At the the study of a defect (r²SCAN+rVV10, against HSE06's band edges) level, interstitial H in BaAg2SiSe4 (space group I222) shows a defect's formation energy in mid-gap, under the growth that favours it of 1.31 eV.
According to r2SCAN, Hf2Ta2AlC3 (space group P63/mmc) has a formation energy of -0.84 eV per atom.
According to an estimate of Ce³⁺'s light (PBEsol ΔSCF and a learned potential's force constants), Sr2Si5N8 (space group Pmn21) has an estimated Stokes shift of Ce³⁺ of 0.32 eV and an estimated width of each of Ce³⁺'s two emission bands at 300 K of 231 meV.
At the r2SCAN level, Ba2ScGaSe5 (space group Cmc21) (elements: metals) shows an energy of the cheapest swap of two unlike atoms of 1.19 eV.
According to r2SCAN, the C40 TaSi2(10-10) surface (space group P6422) has a surface energy of 2.40 J/m².
At the HSE06 level, W2Fe2GaSb (space group I-42d) shows a calculated least direct gap of 0.60 eV.
At the the study of a defect (r²SCAN+rVV10, against HSE06's band edges, with one trapped carrier's self-interaction removed) level, a substitutional Ag impurity at the Cd site in Mg4CdS5 (space group I-4) shows a defect's formation energy in mid-gap, under the growth that favours it of 0.55 eV.
Experimentally, CdAs2O6 (P-31m) has a volume of 10.91 Å³/atom (293 K, diffraction). At the r2SCAN level, CdAs2O6 (space group P-31m) shows a volume of 11.1 Å³ per atom.
At the r2SCAN level, TlV3O6 (space group P21/m) (remark: the magnetic order is undecided) shows a largest atomic moment of 1.04 μB, a magnetisation of 0.31 T and a lead of parallel spins over the best other order of 0.0 meV per magnetic atom.
According to r2SCAN, Ca2GaAl3O8 (space group Pm) has a bulk modulus of 165 GPa.
At the r2SCAN level, Zn2SiO5 (space group Imm2) shows a depth of the self-trapped hole's level of 2.43 eV and a hole self-trapping energy of 1.11 eV.
At the r2SCAN level, Hf3O5F2 (space group P-1) shows a bulk modulus of 136 GPa.
At the r2SCAN level, SrTiTeO6 (space group P312) shows a formation energy of -2.46 eV per atom.
At the r2SCAN level, Zn23PdO24 (space group C2/m) shows a net magnetic moment of 0.00 μB per atom.
According to r2SCAN, RbAgZrTe2S (space group P21/m) has a volume of 29.7 Å³ per atom.
According to r2SCAN, Zr5Zn4 (space group Im-3m) has a bulk modulus of 107 GPa.
At the r2SCAN level, the (20-21) surface of PrAl3C3 (space group P-6m2) (remark: may be polar) shows a surface energy of 1.77 J/m².
According to RPBE, the Sm2Mg2NiCuBi4(01-18) surface (space group R3m) (remark: relaxed again to a volume 12% larger than its try's) has an adsorption energy of CO by RPBE of -1.51 eV.
According to HSE06, Ruddlesden-Popper Ba2SnO4 (space group I4/mmm) has a calculated band gap of 4.36 eV.
According to r2SCAN, the Zr3Al(221) surface (space group Pm-3n) has a surface energy of 1.79 J/m².
At the r2SCAN level, TlBaPtTaO6 (space group F-43m) shows a volume of 13.1 Å³ per atom.
At the r2SCAN level, the (110) surface of Y3AlO6 (space group Cmc21) (remark: on (110), next to O and Y) shows a barrier to splitting gaseous H2 in r2SCAN of 0.34 eV, a barrier to splitting adsorbed H2 in r2SCAN of 0.47 eV, a transition-state energy for splitting H2 in r2SCAN of 0.34 eV and an energy of H2's fragments side by side in r2SCAN of -0.13 eV.
According to r2SCAN, NaHf2N3 (space group Fddd) has a bulk modulus of 183 GPa.
At the the study of a defect (r²SCAN+rVV10, against HSE06's band edges, with one trapped carrier's self-interaction removed) level, a substitutional Li impurity at the Be site in ZnBeS2 (space group Pna21) shows a defect's formation energy in mid-gap, under the growth that favours it of -0.39 eV.